{"compound": "BaIrSn5", "space_group": "P4/mmm, no. 123", "method": "r2SCAN", "colour CIELAB (L*)": 81, "colour CIELAB (a*)": -1, "colour CIELAB (b*)": 0.00, "colour CIELAB (C*)": 1}
{"compound": "La3Pd4Zn2", "space_group": "C2/m, no. 12", "method": "r2SCAN", "width of hyperbolic range [eV]": 0.00, "mean interband ε2 from 800 to 2500 nm": 43}
{"compound": "TlAg2AuF8", "space_group": "P-1", "method": "r2SCAN", "mean Bader basin volume (Tl) [Å³]": 15.6, "mean Bader basin volume (Ag) [Å³]": 18.3, "mean Bader basin volume (Au) [Å³]": 17.8, "mean Bader basin volume (F) [Å³]": 13.7}
{"compound": "CaMg30VO32", "space_group": "P4/mmm, no. 123", "method": "r2SCAN+U", "mean Bader basin volume (Ca) [Å³]": 9.8, "mean Bader basin volume (Mg) [Å³]": 4.5, "mean Bader basin volume (V) [Å³]": 9.4, "mean Bader basin volume (O) [Å³]": 14.1}
{"compound": "YMnCo", "space_group": "Imma, no. 74", "method": "r2SCAN", "electrons per atom (filled shells, Y 4d)": 2.4, "band centre from the Fermi level (filled shells, Y 4d) [eV]": -1.86, "electrons per atom (filled shells, Mn 3d)": 5.7, "band centre from the Fermi level (filled shells, Mn 3d) [eV]": -2.24, "electrons per atom (filled shells, Co 3d)": 7.8, "band centre from the Fermi level (filled shells, Co 3d) [eV]": -1.95}
{"compound": "Zr2ZnAs", "space_group": "P21/m, no. 11", "method": "r2SCAN", "elastic constant (C46) [GPa]": -27.3}
{"compound": "ZrIr2", "space_group": "I41/amd", "method": "r2SCAN", "volume [Å³ per atom]": 16, "experiment": "ZrIr2 (Fd-3m): volume 16.61 Å³/atom (diffraction)"}
{"compound": "La2YZnS5", "space_group": "Cmc21, no. 36", "method": "r2SCAN", "states at the Fermi level per eV per atom of its element (La 5d)": 0.37, "states at the Fermi level per eV per atom of its element (La 4f)": 0.15, "states at the Fermi level per eV per atom of its element (Y 4d)": 0.30, "states at the Fermi level per eV per atom of its element (Zn 3d)": 0.001, "states at the Fermi level per eV per atom of its element (S 3p)": 0.023}